DFT results

| compound | symmetry | system | functional | volume [Å³ per atom] | measured |
|---|---|---|---|---|---|
| orthorhombic HgO | - | - | LDA | 15 | volume = 16.07 Å³/atom (diffraction) |
| Hg2Cd3MgS6 | P3m1 | +0.8% strain applied along the [11-20] axis | BEEF-vdW | 27 | - |
| NS2 | Im-3 | - | HSE06+D3(BJ) | 20 | - |
| InCuNb4 | I422 | - | PBEsol | 17 | - |
| Ti3SO5 | P31m | - | LDA | 13 | - |
| Nb4TiCN4 | P-6m2 | - | PBEsol | 11 | - |
| fluorite-type FeSi2 | - | +3.6% equibiaxial strain in (001) | PBEsol | 13 | unstrained FeSi2 (P4/mmm): volume = 12.88 Å³/atom (diffraction) |
| Al4AsTe3 | I4/mmm | - | HSE06 | 23 | - |
| hexagonal close-packed Ar | - | - | HSE06+D3 | 42 | - |
| AgZnBaGe2 | I-4m2 | - | PBEsol | 22 | - |
| D03 YMg3 | - | - | PBEsol | 24 | - |
| SnGe3Pb6 | I-4m2 | - | HISS | 34 | - |
| IrB | P-6m2 | - | LDA | 11 | - |
| KNO3 | R3m | - | CHGNet 0.3.0 (machine-learned potential) | 17 | volume = 15.92 Å³/atom (diffraction) |
| MoTi2S4Se2 | P-6m2 | - | rVV10 | 21 | - |
| NS | P21/c | at 3 GPa | HSE06+D3 | 15 | - |
| Ag2Cu2CaBa | P-3m1 | - | HSE06 | 25 | - |
| GaZn2Sc3 | P-3m1 | +0.8% equibiaxial strain in (0001) | HSE06 | 19 | - |
| Al3PAsSb | C2221 | - | HSE06 | 24 | - |
| PdNb2 | Fmmm | - | rev-vdW-DF2 | 17 | - |
| Hf2Te2SeS7 | P1 | - | SevenNet-l3i5+D3(BJ) (machine-learned potential) | 23 | - |
| Mg4HfAg | P4/mmm | - | PET-MAD-S 1.6 (machine-learned potential) | 21 | - |
| InPd5 | P-62m | - | r²SCAN+rVV10 | 15 | - |
| GaInZn4Sr2Ge2 | Amm2 | - | r2SCAN | 21 | - |